{"formula": "Ga2AlAs3", "sg": "C222", "xc": "evGW@r2SCAN", "calculated bandgap energy [eV]": 1.8}
{"formula": "Ti2MoCu", "sg": "P4/mmm", "case": "using the Ti2MoAl cell parameters", "xc": "WC", "calculated bandgap energy [eV]": 0.0}
{"formula": "TaNiPtZn", "sg": "F222", "xc": "HSEsol", "calculated bandgap energy [eV]": 0.0}
{"formula": "NbFeSb", "sg": "F-43m", "case": "-2% biaxial strain in the (001) plane", "xc": "M11", "calculated bandgap energy [eV]": 5.8, "lab value": "unstrained NbFeSb (F-43m): band gap 0.51 eV (at an unstated temperature, from high-temperature transport measurements)"}
{"formula": "ordered CdS0.25Se0.25Te0.5", "sg": "Amm2", "xc": "r2SCAN", "calculated bandgap energy [eV]": 0.9}
{"formula": "Ba3In2O6", "sg": "I4/mmm", "xc": "r2SCAN0", "calculated bandgap energy [eV]": 3.1, "lab value": "band gap 2.8 eV (tetragonal, powder)"}
{"formula": "Cs4Sr4AsPBi2", "sg": "I4mm", "xc": "evGW0@r2SCAN", "calculated bandgap energy [eV]": 1.9}
{"formula": "TiSn2Se6", "sg": "C2/m", "xc": "optB86b-vdW", "calculated bandgap energy [eV]": 0.0}